First-principles data

Be3ZnSSe3 [R3m]
functional: PBEsol+D3(BJ)+U
volume: 16.9 Å³/atom

ordered Sc0.5Ga0.375Al0.125N [Cm, no. 8]
functional: WC
volume: 10.3 Å³/atom

HfSSe [C2/m, no. 12]
functional: LDA
volume: 22.1 Å³/atom

CdI2-type rhodium ditelluride
functional: r²SCAN
volume: 24.7 Å³/atom
experimental value: RhTe2 (Pa-3): volume = 22.27 Å³/atom (diffraction)

gallium(III) nitride
functional: GGA-PBEsol
volume: 11.4 Å³/atom
experimental value: volume = 11.52 Å³/atom (diffraction)

LiSbSn2O6 [R3]
functional: LDA+U
volume: 12.2 Å³/atom

Ag4LiZn3 [Im-3m, no. 229]
functional: r²SCAN
volume: 15.4 Å³/atom

ScGa2Al3N6 [P1]
functional: GGA-PBEsol
remark: doubtful: it relaxed to a cell whose proportions differ from the given one's by over 8%
volume: 11.3 Å³/atom

tantalum mononitride [P63/mmc, no. 194]
functional: GGA-PBE
volume: 10.9 Å³/atom
experimental value: volume = 9.89 Å³/atom (diffraction)

ordered Hf0.5Zr3.5C3N [C2/m, no. 12]
functional: r²SCAN
volume: 12.8 Å³/atom

ordered Cd0.75Hg0.25Te [Cm, no. 8]
functional: Stillinger-Weber (force field)
volume: 33.9 Å³/atom

ordered HfSn0.5Si0.5O4 [I-4m2, no. 119]
functional: GGA-PBEsol
volume: 11.9 Å³/atom

α-quartz silicon dioxide
functional: GGA-PBEsol
volume: 12.9 Å³/atom
experimental value: volume = 12.55 Å³/atom (diffraction)

NiAs-type PtSn [P63/mmc]
functional: PET-OMat-S (machine-learned potential)
volume: 20.8 Å³/atom
experimental value: volume = 19.91 Å³/atom (diffraction)

ordered Al0.25In0.5Ga0.25P [P-42m, no. 111]
functional: GGA-PBEsol
volume: 22.7 Å³/atom

Li2MgZrO4 [I-4m2, no. 119]
functional: r²SCAN
volume: 9.9 Å³/atom

ordered Al0.25Ga0.75Te0.5Se0.25S0.25 [P3m1, no. 156]
functional: PBE+D3(BJ)
volume: 26.6 Å³/atom

rock-salt lead(II) sulfide
functional: PET-OMat-S (machine-learned potential)
volume: 27.0 Å³/atom
experimental value: volume = 26.15 Å³/atom (diffraction)

In6As2PSb3 [P31m, no. 157]
functional: GGA-PBE
volume: 32.4 Å³/atom

ordered Sc0.5In0.25Ga0.125Al0.125N [Cm, no. 8]
functional: PET-MAD-S 1.6+D3(BJ) (machine-learned potential)
volume: 10.8 Å³/atom

tantalum monocarbide [P63mc, no. 186]
functional: PET-OMat-S (machine-learned potential)
volume: 14.1 Å³/atom
experimental value: TaC (Fm-3m): volume = 11.04 Å³/atom (diffraction)

BaCa5 [C2/m, no. 12]
functional: GGA-PBE
volume: 45.3 Å³/atom

Mg6AsP2Br3 [R32]
functional: AM05
volume: 25.5 Å³/atom

ordered In1.5Ga0.5NAs [Pm, no. 6]
functional: GGA-PBEsol
volume: 19.8 Å³/atom

zinc-blende CdS [F-43m]
functional: GGA-PBE
volume: 25.9 Å³/atom
experimental value: volume = 24.81 Å³/atom (diffraction)

eta2-AlCu [C2/m]
functional: MACE-MPA-0 (machine-learned potential)
volume: 14.0 Å³/atom
experimental value: volume = 14.03 Å³/atom (diffraction)

ordered Ge0.375Sn0.5Si0.125 [Cm, no. 8]
functional: GGA-PBE
volume: 31.2 Å³/atom

Au5Ag [C2/m]
functional: EAM (force field)
volume: 16.9 Å³/atom

Ba2TiSnO6 [P4mm, no. 99]
functional: LDA
volume: 13.0 Å³/atom

L12 FeCu3 [Pm-3m, no. 221]
functional: GGA-PBEsol
remark: not the ground state
volume: 11.5 Å³/atom

tetratantalum hafnium pentacarbide [C2/m, no. 12]
functional: PET-MAD-S 1.6 (machine-learned potential)
volume: 11.3 Å³/atom

ordered Ge1.5Sn0.5SiN4 [C2, no. 5]
functional: MACE-MPA-0 (machine-learned potential)
volume: 11.7 Å³/atom